Computed values

- Pt7TiSi5Ge3 in Pm: DFT-PBEsol V/N 15.5 Å^3/atom
- GaAlN2 in P3m1: DFT-PBE V/N 11.2 Å^3/atom
- Cd6SeTe5 in P-3m1: DFT-PBEsol V/N 26.3 Å^3/atom
- TiRuIrAl in P4mm: PET-MAD-S 1.6 (machine-learned potential) V/N 14.1 Å^3/atom
- ordered W0.5Mo0.5Te2 in Cm, P = 4 GPa: DFT (LDA) V/N 22.9 Å^3/atom
- B27 TiSi: DFT (LDA) V/N 14.1 Å^3/atom
- GaCaSiH in P3m1: PET-OMAD-S (machine-learned potential) V/N 16.4 Å^3/atom [observed: volume 17.26 Å³/atom (diffraction)]
- ordered K0.5Na0.5AlTe2 in I422, +3% uniaxial deformation along [001]: DFT-PBEsol V/N 30.2 Å^3/atom
- ScInTl2F6 in Fm-3m: PET-MAD-S 1.6 (machine-learned potential) V/N 18.9 Å^3/atom
- Al2Mo3Ti3C4 in P-3m1: DFT-r2SCAN V/N 12.3 Å^3/atom
- InGa2As3 in Imm2: GFN1-xTB (tight binding) V/N 24.4 Å^3/atom
- ordered TiTaSi1.5Ge0.5 in Pmm2: PET-OMat-S (machine-learned potential) V/N 15.9 Å^3/atom
- In5P3As2 in Cm, +2.4% uniaxial strain along [010]: PET-OMAD-S (machine-learned potential) V/N 26.7 Å^3/atom
- PbSiAs2 in R3m: r²SCAN+D3(BJ) V/N 28.9 Å^3/atom
- CdHgSSe in P3m1: WC V/N 26.8 Å^3/atom
- In10CdCa in P6/mmm: DFT-r2SCAN V/N 28.7 Å^3/atom
- CrNb3Hf3N7 in Cm: SCAN V/N 11.0 Å^3/atom
- Cu3Co3Mg2C2 in P-4m2, P = 5 GPa: DFT-PBEsol V/N 10.8 Å^3/atom
- ordered Sn0.5Si0.5O2 in Cmmm, biaxially strained by +2.4% in the (010) plane: DFT-PBE V/N 10.7 Å^3/atom
- SnTiPb2O6 in P4/mmm: SevenNet-l3i5 (machine-learned potential) V/N 13.3 Å^3/atom
- RuRh in C2, at 4 GPa: AM05 V/N 13.1 Å^3/atom
- Nb4C2PS in P-6m2, +1.2% biaxial strain in the (0001) plane: SevenNet-l3i5 (machine-learned potential) V/N 14.1 Å^3/atom
- ordered In0.5Ga0.5Sb in P3m1: PET-OMat-S (machine-learned potential) V/N 33.4 Å^3/atom
- HfZrW2P4 in Pmm2, -0.75% biaxial strain in the (010) plane: DFT-r2SCAN V/N 16.0 Å^3/atom